Computed values

delafossite AlAuO2 (space group R-3m) by LDA => calculated minimum direct band gap 1.761 eV
beta-Si3N4 (space group P63/m), ε = +2.25% along [0001], all other strain components zero by GGA-PBE => calculated minimum direct band gap 4.122 eV [lab value: unstrained Si3N4 (cubic spinel, Fd-3m): band gap 4.8 eV (powder, soft X-ray absorption and emission spectroscopy)]
CuAu-ordered InGaP2 (space group P-4m2) by GLLB-SC => calculated minimum direct band gap 1.554 eV [lab value: InGaP2 (alloy, F-43m): band gap 1.9 eV (295 K)]
MoWS2Se2 (space group P-6m2), -3% (0001) biaxial strain by HSE06@PBE => calculated minimum direct band gap 1.823 eV [lab value: MoWS2Se2 (alloy, P63/mmc): optical gap 1.74 eV (nanostructure, UV-Vis absorbance)]